DFT results

r2SCAN predicts that Al4YZn (P-3m1, #164) has an enthalpy of formation of -0.2 eV/atom.
r²SCAN+rVV10 predicts that Zr3SSeTe4 (P3m1) (-1% biaxial strain in the (0001) plane) has a strain component in the direction normal to (0001) of 0.595 %.
r²SCAN+SOC gives W2HfSi2C5 (P3m1) an enthalpy of formation of 0.2 eV/atom.
r2SCAN gives RuFrF6 (R-3, #148) a magnetization M of 0.4 μB per atom.
r²SCAN+D3(BJ) predicts that BaCaMg4Sb2Bi2 (Cm) has a reciprocal of the direction-averaged inverse hole effective mass of 0.234 m0.
PET-OMat-S (machine-learned potential) predicts that Cu3Au-type PtMn3 (-1.2% uniaxial strain along [110]) has a V/N of 13 Å³/atom. As measured, unstrained PtMn3 (Pm-3m) has a volume of 14.08 Å³/atom (diffraction).
rVV10 gives 1T-HfSe2 (P-3m1) a V/N of 26 Å³/atom.
AM05 gives WRu3In2 (P4/mmm) an electronic DOS in a window of about ±0.2 eV centered on the Fermi energy of 0.641 states/eV per atom.
PBEsol predicts that Rb2HgO2 (I4/mmm) has a calculated band gap of 2.1 eV.
r2SCAN predicts that infinite-layer CuSrO2 (+1.6% biaxial strain in the (001) plane, other dimensions held) has a calculated band gap of 0.0 eV. When unstrained CuSrO2 (phase not stated) is measured, the optical gap is 1.8 eV.
LDA predicts that ordered In0.25Al0.75P0.5As0.5 (P-4m2, #115) (+2% uniaxial strain along [110], other dimensions held) has a calculated lowest direct bandgap of 1.280 eV.
HSE06 predicts that CaLi2GeSe2S2 (Fmm2, #42) has a minimum optical phonon frequency ω_min at the Γ point (imaginary modes negative) of 90.27 cm^-1.